Simulation summary

Within DFT (PBEsol), the (10-10) facet of La3RhNi2Sn3 (P-62m) (t_film = 12.8 Å) is found to have an electronic density of states near the Fermi level (within about 0.2 eV) of 0.580 states/eV per atom.

Within EV93, a (10-10) film of Mn2AlO6 (about 8 Å thick (on the ordered crystal's own axes), with Zn for the outermost Mn) is found to have an electronic density of states near the Fermi level (within about 0.2 eV) of 0.801 states/eV per atom, a spin polarization near the Fermi level of 29.98 % and a maximum local spin moment of 2.071 μ_B.

Within BEEF-vdW, the (101) facet of Zr5GaSn2 (I4/mcm) (t_film = 12.2 Å) is found to have an electronic density of states near the Fermi level (within about 0.2 eV) of 1.032 states/eV per atom.

The (100) facet of CaNi2Ga2 (P4/nmm) (t_film = 6.2 Å) was studied in DFT (PBEsol), where its electronic density of states near the Fermi level (within about 0.2 eV) equals 0.511 states/eV per atom.

Within MS0, a (100) film of TaV5C4 (ca. 12 Å thick, in the ordered crystal's own setting) is found to have an electronic density of states near the Fermi level (within about 0.2 eV) of 0.733 states/eV per atom.

Within DFT-LDA, the (110) facet of Heusler VCo2Ga (t_film = 4.0 Å) is found to have an electronic density of states near the Fermi level (within about 0.2 eV) of 1.238 states/eV per atom and a maximum local spin moment of 0.000 μ_B.

La2YSb2 (P4/mbm) was studied in HSE12+SOC, where its electronic density of states near the Fermi level (within about 0.2 eV) equals 0.752 states/eV per atom.

Within HISS, the (010) facet of In2AlSb3 (Pmmn) (t_film = 11.7 Å) (remark: doubtful) is found to have an electronic density of states near the Fermi level (within about 0.2 eV) of 0.265 states/eV per atom.

The (110) facet of Zr5RuFe4 (P4/mmm) (t_film = 8.9 Å) was studied in HSE06 hybrid DFT, where its electronic density of states near the Fermi level (within about 0.2 eV) equals 0.430 states/eV per atom, its spin polarization near the Fermi level equals -6.80 % and its maximum local spin moment equals 2.725 μ_B.

A (001) film of VPd (~12 Å thick, outermost Pd replaced by Ni) was studied in OFR2, where its electronic density of states near the Fermi level (within about 0.2 eV) equals 1.279 states/eV per atom.

Within DFT (PBEsol), the (110) facet of Fe5Sn (C2/m) (t_film = 14.2 Å) is found to have an electronic density of states near the Fermi level (within about 0.2 eV) of 0.875 states/eV per atom, a spin polarization near the Fermi level of -29.91 % and a maximum local spin moment of 2.588 μ_B.

The (100) facet of MnPt2Cu6 (C2/m) (t_film = 21.0 Å) was studied in BEEF-vdW (remark: not the ground state), where its electronic density of states near the Fermi level (within about 0.2 eV) equals 0.391 states/eV per atom, its spin polarization near the Fermi level equals -8.21 % and its maximum local spin moment equals 3.568 μ_B.

Within DFT (PBEsol), the (10-10) facet of Zr2V3Ru (P6_3/mmc) (t_film = 13.6 Å) is found to have an electronic density of states near the Fermi level (within about 0.2 eV) of 1.115 states/eV per atom.

Within DFT (PBEsol), V2AlC (R3m) is found to have an electronic density of states near the Fermi level (within about 0.2 eV) of 0.528 states/eV per atom, a Fermi-surface average of vF of 3.228 10⁵ m/s, a Hill shear modulus of 138.1 GPa, a modulus of elasticity (Hill average) of 330.4 GPa, an elastic stiffness constant C11 of 358.4 GPa and an elastic stiffness constant C12 of 76.97 GPa. Experiment gives V2AlC (P63/mmc) a shear modulus of 116 GPa (polycrystal, ultrasonic speeds of sound) and a Young's modulus of 277 GPa (polycrystal, ultrasonic speeds of sound).

Within HSEsol+SOC, the (110) facet of ZrAuGa (Pnma) (t_film = 3.4 Å) is found to have an electronic density of states near the Fermi level (within about 0.2 eV) of 0.470 states/eV per atom.

The (110) surface of VNiGe (Pnma) (4.6 Å film) was studied in DFT (PBEsol), where its electronic density of states near the Fermi level (within about 0.2 eV) equals 0.941 states/eV per atom.

The (110) facet of Ta5Mo4Ni (P4/mmm) (t_film = 9.0 Å) was studied in r2SCAN+rVV10, where its electronic density of states near the Fermi level (within about 0.2 eV) equals 0.752 states/eV per atom.

The (101) surface of RuRh2Ga3 (P4/mmm) (8.5 Å film) was studied in HISS, where its electronic density of states near the Fermi level (within about 0.2 eV) equals 0.292 states/eV per atom.

Within r2SCAN meta-GGA, the (010) facet of MoPd2Ge3 (Pmc2_1) (t_film = 9.3 Å) is found to have an electronic density of states near the Fermi level (within about 0.2 eV) of 0.589 states/eV per atom.

Within r2SCAN meta-GGA, the (001) facet of Y2Al (Pnma) (t_film = 4.7 Å) (remark: doubtful: the average over energy may be far from the value at the Fermi level itself, and can even change the other way) is found to have an electronic density of states near the Fermi level (within about 0.2 eV) of 0.914 states/eV per atom.

Within r2SCAN meta-GGA, the (100) facet of LaRhPtAl2 (P4/nmm) (t_film = 4.3 Å) is found to have an electronic density of states near the Fermi level (within about 0.2 eV) of 0.517 states/eV per atom.

The (100) facet of TaW5 (C2/m) (t_film = 19.0 Å) was studied in HSE06 hybrid DFT, where its electronic density of states near the Fermi level (within about 0.2 eV) equals 0.399 states/eV per atom.

A (001) film of TaMo (parent-cubic {110} orientation, thickness of about 11 Å, with replacement of the outermost tantalum by tungsten) was studied in HSE06 hybrid DFT, where its electronic density of states near the Fermi level (within about 0.2 eV) equals 0.426 states/eV per atom.

The (0001) facet of hexagonal close-packed Sn (t_film = 21.3 Å) was studied in HSE12, where its electronic density of states near the Fermi level (within about 0.2 eV) equals 0.486 states/eV per atom.

Within r2SCAN+SOC, the (11-20) facet of Zr2ZnN (R-3m) (t_film = 4.9 Å) is found to have an electronic density of states near the Fermi level (within about 0.2 eV) of 0.556 states/eV per atom.

The (100) facet of YPd2Ga (Pnma) (t_film = 10.9 Å) was studied in optPBE-vdW, where its electronic density of states near the Fermi level (within about 0.2 eV) equals 0.625 states/eV per atom.

The (111) facet of L12 TaRh3 (Pm-3m) (t_film = 17.8 Å) was studied in N12-SX, where its electronic density of states near the Fermi level (within about 0.2 eV) equals 0.428 states/eV per atom.

Within DFT (PBEsol), a (100) film of AgIn (around 13 Å in thickness, indices relative to the ordered structure's axes, outermost In exchanged for Sn) is found to have an electronic density of states near the Fermi level (within about 0.2 eV) of 0.415 states/eV per atom.

Within BEEF-vdW, the (10-10) facet of Mg4Pt2PdAu (R-3m) (t_film = 3.9 Å) (remark: doubtful) is found to have an electronic density of states near the Fermi level (within about 0.2 eV) of 0.329 states/eV per atom.

The (10-10) surface of W2Co3Ni3 (R32) (9.7 Å film) was studied in HISS, where its electronic density of states near the Fermi level (within about 0.2 eV) equals 0.341 states/eV per atom.

The (100) facet of LuPb2 (I4/mmm) (t_film = 7.7 Å) was studied in HISS, where its electronic density of states near the Fermi level (within about 0.2 eV) equals 0.757 states/eV per atom.

The (100) facet of MgRu2Sn2 (P4/mbm) (t_film = 11.2 Å) was studied in r2SCAN meta-GGA, where its electronic density of states near the Fermi level (within about 0.2 eV) equals 0.602 states/eV per atom.